First-principles data

- NaSc2CuO4 (C2/m): DFT (PBEsol) (remark: doubtful: it includes the strain energy of another functional's geometry) ΔE_f -2.56 eV atom⁻¹
- wurtzite GaP: r2SCAN meta-GGA density 4.133 g/cc, mean distance to the closest neighbouring atom 2.357 angstrom, a-axis lattice constant 3.841 angstrom, unit-cell edge length c 6.335 angstrom, average distance from the Ga site to its 4 nearest neighbors 2.360 angstrom [measured: GaP (F-43m): density 4.1297 g/cm³ (single crystal, 300 K); GaP (P63mc): a = 3.842, c = 6.335 Å (nanostructure, synchrotron X-ray diffraction)]
- Na₂TaNbO₆ (R3̄, #148): MACE-MPA-0 (machine-learned potential) bulk modulus B 134 GPa
- Cd2ZnS2Se (P3m1): DFT (PBE) isotropic shear modulus μ (Hill approximation) 18.61 GPa, VRH Young's modulus 50.00 GPa, C11 79.71 GPa, C12 38.21 GPa, C13 36.33 GPa
- ordered Sn₀.₂Ge₀.₄Si₀.₄ (Cm, #8): SevenNet-0 (machine-learned potential) volume 24.3 Å³ per atom
- PtTe2 (P-3m1), +2% biaxial strain in the (10-10) plane, other dimensions held: PBE+D3(BJ) wavenumber of the lowest-lying optical phonon at the Brillouin zone centre (negative if imaginary) 95.93 1/cm
- ferroelectric NaNO₂, +3% shear deformation between [001] and [100]: HSE06@PBE theoretical energy band gap 4.40 eV [measured: unstrained NaNO2 (Imm2): optical gap 3.14 eV (293 K)]
- In3Sc2AlN6 (P31m): DFT (PBE) CBM effective mass 0.20 m0
- Y₂PdInSn₄ (P4/mmm, #123), uniaxial [110] strain of -1.5%: DFT (PBEsol) avg. transverse strain ε_T 0.517 %
- La₂Au₄AgPb (R3̄m, #166): PW91 DOS within ~0.2 eV of E_F 0.380 states/eV per atom
- NiAs-type CrTe, uniaxially strained by +2% along [112̄0], zero transverse strain: r2SCAN meta-GGA theoretical energy band gap 0.00 eV [measured: unstrained CrTe (B8_1 (NiAs type), P63/mmc): band gap 0 eV (metallic, no gap)]
- VFeP2S6 (C2), +2% biaxial strain in the (001) plane: rVV10 volume 20.1 Å³ per atom
- Mn₃S₂Se (I4̄m2, #119): PET-OMat-S (machine-learned potential) (remark: not the ground state) bulk modulus B 51 GPa
- V3TaNb2C6 (P-6): optB88-vdW DOS within ~0.4 eV of E_F 0.518 states/eV per atom
- lambda-Ta₂O₅ (Pbam, #55), at 10 gigapascals: r2SCAN meta-GGA (remark: doubtful: it includes the strain energy of another functional's geometry) H − H(I4/mmm) -542.8 meV/atom
- SiSn (I-4m2), at 2 GPa: DFT (PBEsol) DOS within ~0.2 eV of E_F 0.394 states/eV per atom, mean carrier speed at the Fermi energy 12.57 10⁵ m/s
- B2 TiRu (Pm-3m), +0.8% biaxial strain in the (110) plane: SevenNet-l3i5 (machine-learned potential) elastic strain energy 1.641 meV/atom, ⟨σ_∥⟩ (tension positive) 2.222 GPa
- BaCaHf₂O₆ (Pmm2, #25): MACE-MPA-0 (machine-learned potential) wavenumber of the lowest-lying optical phonon at the Brillouin zone centre (negative if imaginary) -116.5 1/cm
- CoPt₃Si₄ (Pm, #6), +4.5% shear deformation between [010] and [001]: SevenNet-l3i5 (machine-learned potential) elastic strain energy 4.226 meV/atom, shear stress 2.277 GPa
- rhombohedral Al4C3 (R-3m), +3% uniaxial strain along [0001]: GW (G0W0@PBE) theoretical energy band gap 1.99 eV [measured: unstrained Al4C3 (R-3m): band gap 2.3 eV (single crystal, optical absorption)]
- Ti₂CuAl (P3m1, #156): r2SCAN meta-GGA volume 15.4 Å³ per atom
- Pb₃Si₅ (Pmm2, #25), +2% (001) biaxial strain, out-of-plane dimension fixed: PET-OMat-S (machine-learned potential) elastic strain energy 6.657 meV/atom, ⟨σ_∥⟩ (tension positive) 1.858 GPa
- Lu₃Mn₃Ga₂Si (P6̄, #174): DFT (PBEsol) a-axis lattice constant 6.673 angstrom, unit-cell edge length c 4.018 angstrom, density 9.186 g/cc, mean distance to the closest neighbouring atom 2.647 angstrom, minimum distance from Lu to its nearest neighbors 2.816 angstrom, longest Lu bond length in the first coordination shell 3.484 angstrom
- dyscrasite (Ag₃Sb) (Pmm2, #25): DFT (PBEsol) wavenumber of the lowest-lying optical phonon at the Brillouin zone centre (negative if imaginary) 59.35 1/cm